First-principles data

crystal	space group	system	method	volume [Å³/atom]	observed
α-silicon nitride	-	-3% isotropic strain within the (0001) plane	PET-OMat-S (machine-learned potential)	10.2	unstrained Si3N4 (P31c): volume 10.49 Å³/atom (diffraction)
Ti4V3N7	C2/m	+2% uniaxial strain along [100]	PET-OMAD-S (machine-learned potential)	9.0	-
2H-SiGe	-	-	optB86b-vdW	21.9	-
rhombohedral Sn2SSe	R-3m	pressure: 0.5 GPa	PET-OMAD-S (machine-learned potential)	24.7	-
tetragonal SnSi4Ge5	I-4m2	ε_[001] = +2%, uniaxial	PET-OMAD-S (machine-learned potential)	22.7	-
chalcopyrite silver indium sulfide	I-42d	-	PET-OMat-S (machine-learned potential)	25.2	volume 24.16 Å³/atom (diffraction)
rhombohedral Mg2SSe	R-3m	-	PBEsol	18.8	-
hexagonal LaPd5	P6/mmm	-1.5% isotropic strain within the (0001) plane	PBE	18.5	unstrained LaPd5 (P6/mmm): volume 17.97 Å³/atom (diffraction)